Computed values

SiCO4 (Cmmm)
functional: optB88-vdW
remark: doubtful: it includes the strain energy of another functional's geometry
formation energy: -1.09 eV atom⁻¹

trirutile Al₂O₆Te
functional: GGA-PBE
density ρ: 5.143 g/cm^3
a: 4.508 Å
cell parameter along the c axis: 8.821 Å
average distance from the Al site to its 6 nearest neighbors: 1.922 Å

trigonal Al₂CS (P3m1, no. 156)
functional: SCAN
m_e*: 0.39 m_0

lithium niobite (LiNbO₂), biaxially strained by +1% in the (112̄0) plane
functional: PET-OMat-S (machine-learned potential)
cell volume per atom: 10.0 A^3/atom
measured: unstrained LiNbO2 (P63/mmc): volume = 9.66 Å³/atom (diffraction)